## Sr2Cu3O5 [Immm, #71], -2.25% biaxial strain parallel to (001)
PBEsol+DMFT results
calculated bandgap: 0.00 eV

## PtZrTiSe6 [Cm, #8], in the unit cell of HfZrTiSe6
rev-vdW-DF2 results
calculated bandgap: 0.21 eV

## IrCoAl2 [P4/mmm, #123], +3% biaxial strain parallel to (001)
r2SCAN results
calculated bandgap: 0.00 eV

## Zr2TiCo3Cu6 [Cmcm]
PBEsol results
calculated bandgap: 0.00 eV

## MgCoIrSn [F-43m, #216]
M06-SX results
calculated bandgap: 0.00 eV

## Cd3S2Te [Cm, #8], +4.5% biaxial strain parallel to (001)
PBE0-1/3 results
calculated bandgap: 2.55 eV

## TiCo6Si5 [Cmmm, #65]
HSEsol results
calculated bandgap: 0.00 eV

## La4CoAg2 [C2/m, #12], pressurized to 6 GPa
HSEsol+SOC results
calculated bandgap: 0.00 eV

## Pb5Ge4Si7 [Pm, #6], +1.8% shear deformation between [010] and [001]
r2SCAN results
calculated bandgap: 0.00 eV

## GaCoF6 [R-3, #148]
PBEsol+DMFT results
calculated bandgap: 4.54 eV

## ordered GeSe0.5Te0.5, isolated sheet, biaxial in-plane strain ε = +0.75%
evGW0@PBEsol results
calculated bandgap: 1.03 eV

## ScAuNiGa [P63mc, #186]
LDA results
calculated bandgap: 0.00 eV

## C9H11NO3 [P1, #1], pressurized to 2 GPa
GW (G0W0@r²SCAN) results
calculated bandgap: 5.73 eV

## Al3AsS3 [Cm, #8]
evGW0@r²SCAN results
calculated bandgap: 2.91 eV

## Ga2AlNAs2 [P-3m1, #164]
HSE06 results
calculated bandgap: 0.00 eV

## SrY2Cl8 [P4/mmm, #123]
HSE06 results
calculated bandgap: 4.62 eV

## TiAu3 [Pm-3m, #221]
r²SCAN+SOC results
calculated bandgap: 0.00 eV

## L21 UNi2In, +3.6% biaxial strain parallel to (001)
HISS results
calculated bandgap: 0.00 eV
lab value: unstrained UNi2In (MnCu2Al type, Fm-3m): band gap = 0 eV (a metal, no gap)

## CdGaAsSe [R3m]
rSCAN results
calculated bandgap: 0.55 eV

## Cs2FeF6 [P-3m1, #164], AFM, alternating (0001) planes
LDA results
calculated bandgap: 0.00 eV

## In5GaSe6 [Cm], +1% biaxial strain in the (001) plane
HSE06+D3 results
calculated bandgap: 1.06 eV

## NaYSSe [R3m, #160], +1.5% shear deformation between [0001] and [1-100]
HSE06 results
calculated bandgap: 2.90 eV

## SrIn2SnO6 [R-3, #148]
r²SCANh results
calculated bandgap: 3.75 eV

## YAB (YAl3B4O12) [R32, #155], pressurized to 4 GPa
HSE12s results
calculated bandgap: 7.84 eV
lab value: YAl3B4O12 (R32) at ambient pressure: optical gap = 7.29 eV (vacuum-ultraviolet transmission cutoff)